Computed values

According to r2SCAN, K2NiF4-type Ba2ZrO4 has a volume of 16.9 Å³/atom. Experiment gives it a volume of 17.16 Å³/atom (diffraction).

According to PBEsol, Co2InBi2 [P21/m, no. 11] has a volume of 19.6 Å³/atom.

At the PET-OMat-S (machine-learned potential) level, Rh3NiCu2 [P4mm, no. 99] shows a volume of 12.9 Å³/atom.

At the OFR2 level, ZrPdCuTl [F-43m, no. 216] shows a volume of 17.2 Å³/atom.

At the r2SCAN level, Ag2CdSiS2Se2 [C2, no. 5] shows a volume of 23.8 Å³/atom.

According to PBEsol, K2Ti4O9 [C2/m, no. 12] (at 8 GPa) has a volume of 12.0 Å³/atom.

According to LDA, Ni2SiGe [Fm-3m] (at 4 GPa) has a volume of 11.3 Å³/atom.

According to PET-MAD-S 1.6+D3(BJ) (machine-learned potential), C9H5N [P-1, no. 2] has a volume of 11.2 Å³/atom. In the lab, C9H5N (P-1) shows a volume of 11.28 Å³/atom (120 K, diffraction).

According to HSE06, paraelectric LiNbO3 [R-3c, no. 167] has a volume of 10.5 Å³/atom. When it is measured, the volume is 10.29 Å³/atom (diffraction).

According to rev-vdW-DF2, ZnSnS3 [R-3, no. 148] has a volume of 21.5 Å³/atom.

According to PET-MAD-S 1.6+D3(BJ) (machine-learned potential), H8N2ClF [F-43m, no. 216] (at 2.5 GPa) has a volume of 7.1 Å³/atom.

At the r2SCAN level, Rh2Co [C2/m] shows a volume of 13.1 Å³/atom.

According to r2SCAN+D3(BJ), InGa7Se7S [P3m1, no. 156] (biaxially strained by +1% in the (0001) plane) has a volume of 25.0 Å³/atom.

At the PBEsol level, NbNi7 [P-6m2, no. 187] shows a volume of 11.1 Å³/atom.

According to PET-MAD-S 1.6+D3(BJ) (machine-learned potential), Zn2Hg4SSe5 [P3m1, no. 156] has a volume of 26.3 Å³/atom.

According to GFN1-xTB (tight binding), NbPt3S3Se5 [P3m1] (remark: doubtful: this method may have relaxed the cell to another structure than the given one) has a volume of 16.8 Å³/atom.